According to r²SCAN, H3 N1 O6 Sr2 in P-62m has a bulk modulus B of 61 GPa. According to r²SCAN, KTe2 in I4/mmm has a minimum plasma energy over polarizations of 0.45 eV, a second-largest principal plasma energy ħω_p as a fraction of the largest of 1, a solar absorptivity of a planar surface of 32 %, a visible light transmission (VLT) at 10 nm film thickness of 79 %, a LSPR quality factor −ε′/ε″ (λ = 633 nm) of 11.55 and a reflectivity at 633 nm of 68 %. At the HSE06+D3 level, Au1 Be1 Cu1 Ge1 Te4 in I-4 shows a computed band gap of 0.86 eV. At the r2SCANh, of the electrons alone, at long wavelengths level, Al1 As2 Cu1 in P-421m shows a n_max − n_min of 0.010 and a refractive index (RI) of 3.462. According to r2SCAN+U, Cr1 Ir2 O12 V3 in Cmmm has an average volume per atom of 10.1 Å^3/atom. According to Boltzmann equation in the hybrid HSE06, F1 O3 V2 in Pmma (temperature: 300) (remark: without scattering by spins) has a direction-averaged lattice thermal conductivity κ_lat at 300 K from the HSE06 phonon BTE of 20.43 W/(m·K), a HSE06 lattice thermal conductivity along the least conductive direction at 300 K of 8.55 W/(m·K) and a κL,max/κL,min (HSE06, 300 K) of 3.7. According to r2SCAN+U, Al1 B2 O6 Sc1 in R-3 (nonmagnetic calculation) has a volumetric mass density of 3.53 g/cm³. According to r²SCAN, Mn4 Ni8 O1 S11 in P63mc has an average volume per atom of 14.6 Å^3/atom. According to r²SCAN, Ir1 Ru1 Sb5 Te1 in C2/m has a net magnetization of 0.00 μ_B/atom. At the r2SCAN+rVV10 level, CsHgSb in I4/mmm shows a volumetric mass density of 4.55 g/cm³, a signed distance to the hull of all other phases (positive above) of 173 meV atom⁻¹ and a crystal binding energy relative to isolated atoms of 1.73 eV per atom. According to r2SCAN, Reuss's bound at 300 K, C2 Co1 Pa1 in P4/nmm has a r2SCAN Reuss-averaged bulk modulus at 300 K of 247.4 GPa. According to HSE06, with r2SCAN's spin-orbit correction, Zn8TeSe7 in F-43m has a computed band gap energy Eg of the photodiode material of 1.90 eV. In experiments on NaSbS2 (C2/c), the optical gap is 1.73 eV (at room temperature, by diffuse reflectance, on a powder). According to DD-RSH-CAM with spin-orbit coupling, monoclinic sodium metathioantimonite in C2/c has a computed band gap of 1.56 eV. According to r²SCAN, Co2 Cr1 Mg1 P2(10-1) in P21/m has a work function of 3.88 eV. According to r²SCAN, Ge4 S7 Se1 in C2/c has a high-frequency dielectric constant of 5.08. At the r2SCAN+U level, V3B7O13I in F-43c shows a G of 101 GPa and a modulus of elasticity of 251 GPa. According to r²SCAN, the (110) surface of MgBeSi in F-43m has a work function of 3.97 eV. According to r²SCAN, Ge1 O4 Pt1 in P2/m has a G of 116 GPa and a modulus of elasticity of 302 GPa. According to Boltzmann equation in PET-MAD, on a structure that the potential relaxed and DFT didn't, CsCuCdSiTe4 in P31 (temperature: 300) has an orientationally averaged κph at T = 300 K from the BTE with MLIP force constants of 0.83 W/(m·K), a κph at 300 K along the most thermally conductive direction, from the BTE using a machine learning potential (MLP) of 0.84 W/(m·K), a min. principal κL (300 K, BTE, MLIP) of 0.82 W/(m·K), a κL,max/κL,min at 300 K (MLIP, BTE) of 1.02, an average lattice thermal conductivity without isotope scattering at 300 K from the Boltzmann transport equation with a machine-learned interatomic potential of 0.84 W/(m·K) and a mean frequency-normalised phonon linewidth at 300 K from MLIP-based Boltzmann transport of 3.32 %. At the Boltzmann equation in PET-OMat, on a structure that the potential relaxed and DFT didn't level, potassium iron disulfide in C2/c (temperature: 300) shows a mean frequency-normalised phonon linewidth at 300 K from MLIP-based Boltzmann transport of 4.60 %, a relative coherence contribution to the lattice thermal conductivity at 300 K (BTE, machine-learned potential) of 12.00 %, a 4-phonon scattering normalised by total scattering for heat-transporting modes at 300 K (phonon Boltzmann equation, MLFF) of 19.0 % and a cutoff MFP giving half of the total lattice thermal conductivity at 300 K by the BTE with a machine-learned force field of 2.9 nm. At the r²SCAN level, α-manganese(II) selenide in Fm-3m shows a G of 41 GPa and a modulus of elasticity of 103 GPa. According to HSE, F17 H8 Li8 Mg6 Rb5 in Cmmm has a computed direct band gap of 4.24 eV and a computed SOC-corrected band gap of 4.24 eV. At the r²SCAN level, Be2 W1 in Fd-3m shows a G of 196 GPa and a modulus of elasticity of 458 GPa. According to r2SCAN+rVV10, Se3 Te3(10-11) in R-3 has a surface energy of 0.24 J/m2.